Sb2Se2Te (space group R3m), sheet, 3 layers / r²SCAN+rVV10 (remark: doubtful: the gap is so narrow that the bands may be crossed or inverted) / computed band gap: 0.1 eV
WTeS (space group C2/m), In substituting for W (site 2 of 2), 25% In / PBE+D3(BJ) / lattice constant a: 27.27 Å / lattice constant b: 3.350 Å / lattice constant c: 5.877 Å / mean distance from the doped site to its 3 nearest neighbours: 2.487 Å / change in volume per atom: 6.222 %
Al7P4As3 (space group R3m) / r²SCAN+D3(BJ) (remark: doubtful: it includes the strain energy of another functional's geometry) / formation energy: -0.7 eV/atom
hexagonal diamond elemental silicon (space group P63/mmc), neutral H interstitial, 36-atom supercell, referenced to the pure elements / DFT-PBE (remark: doubtful: it includes the strain energy of another functional's geometry) / formation energy: 1.6 eV
calcium copper phosphide CaCuP (space group P63/mmc), (11-20) surface, thickness t = 6.1 Å / SCAN / ionization potential: 4.3 eV
Mg2TiGeO6 (space group R3), Ga at the Ge position, 1-in-4 replacement / DFT (r2SCAN) / net spin moment of the cell: 1 μB / largest spin moment on one atom: 0.115 μB
gallium aluminum nitride GaAl5N6 (space group Cm), C at the N position (site 2 of 6), 1-in-18 replacement / DFT (LDA) (remark: doubtful: it includes the strain energy of another functional's geometry) / substitution energy: 5.7 eV
Fe4Co2NiPd intermetallic (space group Pmma) / PET-OMat-S (machine-learned potential) (remark: doubtful: it relaxed to a cell whose proportions differ from the given one's by over 8%) / volume: 12 Å³/atom
Ba2HF3 (space group R3m) / DFT-PBEsol (remark: without LO-TO splitting) / highest zone-center phonon: 804 cm-1
Si13C3 (space group Pm), neutral Si self-interstitial, 32 atoms/cell / DFT-PBE / density of states within about 0.4 eV of the Fermi level: 0.208 states/eV per atom
Ti2CuAl (space group Pmmm), (110) surface, 4.6 Å film / DFT (LDA) (remark: doubtful: the cells may differ in a second way, such as a distortion that only some of them made, so their differences needn't come from the stated change) / work function: 4.7 eV
Mo3ReS4Se4 (space group Pm) / PBE+D3(BJ) / lattice constant a: 5.543 Å / lattice constant b: 3.193 Å / lattice constant c: 12.46 Å / β of the conventional cell: 90.58 °
RuIr intermetallic (space group Pmmn), (001) surface, thickness t = 14.2 Å / rev-vdW-DF2 (remark: doubtful: it includes the strain energy of another functional's geometry) / surface energy: 4.1 J/m2
BaSrCuWO6 (space group I-4) / DFT-PBEsol / largest spin moment on one atom: 0.488 μB
tetragonal hafnium(IV) oxide / DFT-PBE / volume: 11 Å³/atom [measured: HfO2 (P21/c): volume 11.53 Å³/atom (diffraction)]
orthorhombic germanium(II) sulfide / vdW-DF-C09 / electron effective mass: 0.23 m_e